Computed values

When orthorhombic CaMgGe in Pnma is calculated with PBE, the volume is 23.5 Å³/atom.
When GeH3Br in P21/c is calculated with r2SCAN+D4, the volume is 17.5 Å³/atom.
We ran r2SCAN on triclinic NaCuF<sub>3</sub> (sodium trifluorocuprate) in P-1 and found that its volume is 11.7 Å³/atom.
When trigonal RhPd in P-3m1 is calculated with r2SCAN, the volume is 14.7 Å³/atom.
We ran r2SCAN on K2O in I41/amd and found that its volume is 29.3 Å³/atom. In the lab, K2O (Fm-3m) shows a volume of 22.22 Å³/atom (diffraction).
When cubic GdRhBi in F-43m is calculated with r2SCAN, the volume is 24.7 Å³/atom.
We ran PBE on hexagonal TaReB in P-62m and found that its volume is 12.6 Å³/atom.
We ran r2SCAN on orthorhombic RbPbF<sub>3</sub> (rubidium lead trifluoride) in Pna2<sub>1</sub> and found that its volume is 20.5 Å³/atom.
We ran r2SCAN on AlBN2 in I-42d and found that its volume is 8.0 Å³/atom.
We ran r2SCAN on CaZn2Al2 in I4/mmm and found that its volume is 19.0 Å³/atom.
When monoclinic LaYBrCl<sub>2</sub> in C2/m is calculated with r2SCAN, the volume is 29.6 Å³/atom.
When Th3Pt3Bi4 in I-43d is calculated with PBE, the volume is 26.0 Å³/atom.
We ran r2SCAN on cubic Os<sub>2</sub>HfSn in Fm-3m and found that its volume is 16.7 Å³/atom.
When orthorhombic WNiSi in Cmcm is calculated with r2SCAN, the volume is 12.1 Å³/atom.
When NaFe3O2N2 in Pc is calculated with r2SCAN, the volume is 12.1 Å³/atom.
When triclinic (H<sub>2</sub>SO<sub>4</sub>)<sub>2</sub>(N<sub>3</sub>S<sub>4</sub>)(HSO<sub>4</sub>) in P1 is calculated with r2SCAN+D4, the volume is 13.3 Å³/atom.
When trigonal MnNiSb<sub>2</sub> in P-3m1 is calculated with r2SCAN, the volume is 19.3 Å³/atom.
When tetragonal NaBaFe<sub>2</sub>O<sub>6</sub> in P4/mmm is calculated with r2SCAN, the volume is 11.2 Å³/atom.
When K2CoMnO4 in C2221 is calculated with r2SCAN, the volume is 15.6 Å³/atom.
We ran r2SCAN on cubic MgRh<sub>2</sub>Tl in Fm-3m and found that its volume is 16.1 Å³/atom.
When tetragonal ScV<sub>2</sub>Ga<sub>4</sub> in I4/mmm is calculated with PBE, the volume is 15.7 Å³/atom.
When monoclinic Rb<sub>4</sub>PtCrSe<sub>4</sub> in P2<sub>1</sub> is calculated with PBE, the volume is 31.8 Å³/atom.
When rhombohedral Ti<sub>2</sub>PTe<sub>2</sub> in R-3m is calculated with r2SCAN+rVV10, the volume is 22.1 Å³/atom.
When Hf₃Rh₂IrBi₃ in #156 is calculated with PBE, the volume is 22.2 Å³/atom.